Simulation summary

rocksalt ScN (space group Fm-3m) (-1% equibiaxial strain in (001)) was studied in DFT-PBEsol, where its calculated density equals 4.444 g/cc, its avg. NN distance rNN equals 2.214 Å, its shortest bond length from Sc to its first coordination sphere equals 2.214 Å, its longest Sc–neighbour distance in the first coordination sphere equals 2.248 Å and its strain component in the direction normal to (001) equals 0.509 %. In experiments on unstrained ScN (cubic, Fm-3m), the density is 4.21 g/cm³ (theoretical (fully dense) density).

Mg3SSe2 (space group P-6m2) was studied in DFT-PBE, where its calculated density equals 3.614 g/cc, its avg. NN distance rNN equals 2.702 Å, its cell length a equals 3.794 Å, its unit cell dimension c equals 19.38 Å and its average Mg-site bond length (6 nearest neighbors) equals 2.722 Å.

Within DFT-PBE, ordered Ge1.5Si1.5N4 (space group R-3m) (in the Hf3Si3N8 lattice) is found to have a theoretical Eg of 1.2 eV.

ordered Ga0.2Al0.8P (space group Imm2) was studied in GFN1-xTB (tight binding), where its Hill shear modulus equals 37.30 GPa, its isotropic Young's modulus in the Voigt–Reuss–Hill (VRH) scheme equals 94.31 GPa, its Voigt-Reuss-Hill Poisson ratio ν_VRH equals 0.264, its Vickers hardness (empirical model) equals 5.633 GPa, its isotropic aggregate VP equals 6.751 km/s and its shear sound speed (polycrystalline) equals 3.822 km/s.

Within SevenNet-0 (machine-learned potential), ordered Mg0.25Cd0.75O (space group Pmm2) (under 10 GPa) is found to have a cell volume per atom of 12 Å^3/atom.

Ni2Fe3 (space group Immm) was studied in DFT-PBE, where its electronic DOS g(EF) equals 0.889 states/eV per atom, its spin polarization near EF equals -63.99 % and its largest on-site spin moment equals 2.618 μ_B. Measurements on Fe0.6Ni0.4 (alloy, Fm-3m) find an ordered moment of 2.44 μB (polycrystal, for Fe, 298 K, disordered, neutron scattering).

Within AM05, ordered Ba0.5Sr0.5O (space group R-3m) (-2.4% equibiaxial strain in (11-20)) is found to have a cell volume per atom of 19 Å^3/atom.

Within rSCAN, ordered Sn0.6Ge0.3Si0.1 (space group R3m) (-0.8% equibiaxial strain in (0001)) is found to have a DOS within ~0.2 eV of EF of 0.123 states/eV per atom.

Ba2LaNbO6 (barium lanthanum niobium oxide) (space group Fm-3m) was studied in PET-OMat-S (machine-learned potential), where its cell volume per atom equals 17 Å^3/atom. In experiments on Ba2LaNbO6 (C2/m), the volume is 15.61 Å³/atom (300 K, diffraction).

Within WC, Ti3Co3GeSi2 (space group P-62m) is found to have a theoretical Eg of 0.0 eV.

Within PBE+rVV10L, NaNbSeS (space group P-6m2) (remark: doubtful) is found to have a harmonic mean of the directional hole effective masses of 0.674 m0.

Hf4Nb (space group P-3m1) (at 0.5 GPa) was studied in DFT-PBE, where its DOS within ~0.2 eV of EF equals 0.864 states/eV per atom.

LaCoPtSi2 (lanthanum cobalt platinum silicide) (space group I-4m2) was studied in PET-OMat-S (machine-learned potential), where its cell volume per atom equals 17 Å^3/atom.

Within DFT-PBEsol, NbMo2N3 (space group P63/mmc) is found to have a cell volume per atom of 10 Å^3/atom.

Within DFT-PBE, ordered KCl0.75Br0.25 (space group Pmmm) is found to have a formation enthalpy of -2.0 eV atom⁻¹.

Within GW (G₀W₀@PBE), ordered Mg0.5Zn0.5O (space group P4/mmm) (+1.5% equibiaxial strain in (001)) is found to have a theoretical Eg of 3.1 eV. When Mg0.5Zn0.5O (alloy, P63mc) is measured, the band gap is 4.5 eV (film).